First-principles data

Q: What does r2SCAN+D3 give for Ba2GdNbO6 (I4/m)?
A: The formation energy is -3.39 eV per atom.

Task: estimate the RPBE result for CdMoTeO6 (P-421m) (remark: it relaxed far from the starting structure).
Answer: formation energy -1.39 eV per atom

Q: What does rev-vdW-DF2 give for Pd3Pb (Pm-3m)?
A: The formation energy is -0.28 eV per atom.
Experimentally, it has a formation enthalpy of -118.4 kJ/mol (high-temperature direct synthesis calorimetry).

Task: estimate the r2SCANh result for C14 TaMn2.
Answer: formation energy 0.06 eV per atom
As measured, it has a formation enthalpy of -43.51 kJ/mol (C14 Laves, MgZn2-type, high-temperature direct synthesis calorimetry).

Q: What does DFT (r2SCAN) give for corundum-type Rh2O3?
A: The formation energy is -0.88 eV per atom.
When Rh2O3 (phase not stated) is measured, the formation enthalpy is -382.39 kJ/mol (298 K).

Q: What does revTPSS give for defect chalcopyrite HgIn2Se4?
A: The formation energy is -0.45 eV per atom.

Q: What does HSE06, corrected for spin-orbit coupling give for Cu2ZnSnS4 (I-4)?
A: The formation energy is -0.59 eV per atom.
In the lab, Cu2ZnSnS4 (I-4) shows a formation enthalpy of -468 kJ/mol (at 298 K, by reaction calorimetry from simple sulphides).

Task: estimate the vdW-DF2 result for Rb3Sb2Br9 (P-3m1).
Answer: formation energy -1.20 eV per atom

Q: What does r2SCAN+U give for szomolnokite (FeSO4·H2O) (C2/c)?
A: The formation energy is -1.48 eV per atom.
In the lab, FeSO4·H2O (C2/c) shows a formation enthalpy of -1243.7 kJ/mol for FeSO4(H2O) (298 K).

Task: estimate the PET-OMat (a learned potential that was trained on PBE), at its own relaxed structure and not DFT's result for ZrAu2 (I4/mmm).
Answer: formation energy -0.62 eV per atom

Q: What does DFT (LDA) give for calcite-type GaBO3 (R-3c)?
A: The formation energy is -2.46 eV per atom.

Task: estimate the vdW-DF3-opt2 result for tellurobismuthite (Bi2Te3).
Answer: formation energy -0.21 eV per atom
Measurements on it find a formation enthalpy of -78.7 kJ/mol, or -0.163 eV/atom (hexagonal, 298 K).